crystal & symmetry & case & theory & result & experiment \\
\hline
TiTa$_2$Sr$_3$O$_9$ & No. 164 & -1.6% uniaxial deformation along [11-20] & r2SCAN & cell parameter a 5.643 Å; length of lattice vector c 6.964 Å; D$_{calc}$ 7.132 g/cc; mean nearest-neighbour (NN) spacing 2.144 Å; shortest Ti–X distance (X in the first shell) 1.984 Å; d$_{max}$ from Ti to its first coordination shell 2.002 Å & - \\
87R-carborundum & No. 160 & (0001) in-plane biaxial strain of +2.4% & HSE06 & cell parameter a 3.147 Å; length of lattice vector c 217.7 Å; D$_{calc}$ 3.102 g/cc; mean nearest-neighbour (NN) spacing 1.891 Å; shortest Si–X distance (X in the first shell) 1.888 Å; d$_{max}$ from Si to its first coordination shell 1.919 Å & unstrained SiC (84R, R3m): a = 3.08, c = 211.4 Å; unstrained SiC (α (6H), P63mc): density 3.2 g/cm³ \\
Lu$_2$OS$_2$ & No. 14 & - & r2SCAN & cell parameter a 8.133 Å; b lattice parameter 6.738 Å; length of lattice vector c 6.756 Å; D$_{calc}$ 7.824 g/cc; mean nearest-neighbour (NN) spacing 2.401 Å; interaxial angle β in the conventional cell 99.52 ° & - \\
C6H10Br2HgN2S4 & P-1 & at 3 GPa & HSE06+D3 & cell parameter a 7.164 Å; b lattice parameter 8.586 Å; length of lattice vector c 10.46 Å; D$_{calc}$ 3.273 g/cc; mean nearest-neighbour (NN) spacing 1.339 Å; shortest H–X distance (X in the first shell) 1.022 Å & C6H10Br2HgN2S4 (P-1): a = 7.623, b = 8.951, c = 10.914 Å (293 K, X-ray diffraction, on the paper's own axes) \\
Hg$_2$Sr$_3$P$_4$ & No. 12 & (010) in-plane biaxial strain of +3% & r2SCAN & cell parameter a 16.67 Å; b lattice parameter 4.316 Å; length of lattice vector c 7.021 Å; D$_{calc}$ 5.603 g/cc; mean nearest-neighbour (NN) spacing 2.719 Å; shortest P–X distance (X in the first shell) 2.248 Å & - \\
VW3O8 & Immm & -2.4% uniaxial strain along [001] & r2SCAN & cell parameter a 5.728 Å; b lattice parameter 6.801 Å; length of lattice vector c 6.691 Å; D$_{calc}$ 9.306 g/cc; mean nearest-neighbour (NN) spacing 1.944 Å; shortest W–X distance (X in the first shell) 1.960 Å & - \\
Cr4NiGaC2 & P-6m2 & -0.75% uniaxial strain along [11-20] & r2SCAN & cell parameter a 2.823 Å; length of lattice vector c 12.27 Å; D$_{calc}$ 7.102 g/cc; mean nearest-neighbour (NN) spacing 2.100 Å; shortest Ni–X distance (X in the first shell) 2.530 Å; d$_{max}$ from Ni to its first coordination shell 2.823 Å & - \\
WSnO$_5$ & No. 5 & +1% uniaxial deformation along [010] & r2SCAN & cell parameter a 12.71 Å; b lattice parameter 4.893 Å; length of lattice vector c 5.539 Å; D$_{calc}$ 7.576 g/cc; mean nearest-neighbour (NN) spacing 1.902 Å; shortest W–X distance (X in the first shell) 1.777 Å & - \\
Al$_2$CoPd$_6$ & No. 69 & (001) in-plane biaxial strain of -2% & PBEsol & cell parameter a 3.906 Å; b lattice parameter 10.20 Å; length of lattice vector c 12.33 Å; D$_{calc}$ 10.16 g/cc; mean nearest-neighbour (NN) spacing 2.509 Å; shortest Al–X distance (X in the first shell) 2.498 Å & - \\
InTl$_5$Au$_6$Ba$_2$ & No. 6 & - & r2SCAN & cell parameter a 8.184 Å; b lattice parameter 4.730 Å; length of lattice vector c 9.438 Å; D$_{calc}$ 11.79 g/cc; mean nearest-neighbour (NN) spacing 2.942 Å; interaxial angle β in the conventional cell 90.53 ° & - \\
Nb$_5$Ba$_2$O$_9$ & No. 123 & (001) in-plane biaxial strain of +2% & r2SCAN & cell parameter a 4.263 Å; length of lattice vector c 12.09 Å; D$_{calc}$ 6.674 g/cc; mean nearest-neighbour (NN) spacing 2.177 Å; shortest Ba–X distance (X in the first shell) 2.857 Å; d$_{max}$ from Ba to its first coordination shell 3.016 Å & unstrained Nb5Ba2O9 (P4/mmm): a = 4.17, c = 12.228 Å (diffraction) \\
C$_2$H$_6$N$_{10}$S$_2$ & No. 2 & - & r2SCAN+D3(BJ) & cell parameter a 5.434 Å; b lattice parameter 5.789 Å; length of lattice vector c 7.052 Å; D$_{calc}$ 1.863 g/cc; mean nearest-neighbour (NN) spacing 1.253 Å; shortest N–X distance (X in the first shell) 1.047 Å & - \\
Fe$_2$Y$_2$CGe$_2$ & No. 12 & - & r2SCAN & cell parameter a 10.65 Å; b lattice parameter 3.959 Å; length of lattice vector c 6.797 Å; D$_{calc}$ 6.623 g/cc; mean nearest-neighbour (NN) spacing 2.161 Å; interaxial angle β in the conventional cell 128.6 ° & - \\
MgCu2ZnO4 & Pmm2 & - & rev-vdW-DF2 & cell parameter a 5.422 Å; b lattice parameter 5.455 Å; length of lattice vector c 2.981 Å; D$_{calc}$ 5.288 g/cc; mean nearest-neighbour (NN) spacing 1.981 Å & - \\
Ga$_3$BP$_4$ & No. 121 & at 3 gigapascals & r2SCAN & cell parameter a 5.178 Å; length of lattice vector c 20.61 Å; D$_{calc}$ 4.132 g/cc; mean nearest-neighbour (NN) spacing 2.128 Å; shortest P–X distance (X in the first shell) 2.003 Å; d$_{max}$ from P to its first coordination shell 2.024 Å & - \\
Ti3Te4 & C2/m & - & r2SCAN & cell parameter a 14.37 Å; b lattice parameter 3.844 Å; length of lattice vector c 7.088 Å; D$_{calc}$ 6.375 g/cc; mean nearest-neighbour (NN) spacing 2.755 Å; interaxial angle β in the conventional cell 119.5 ° & - \\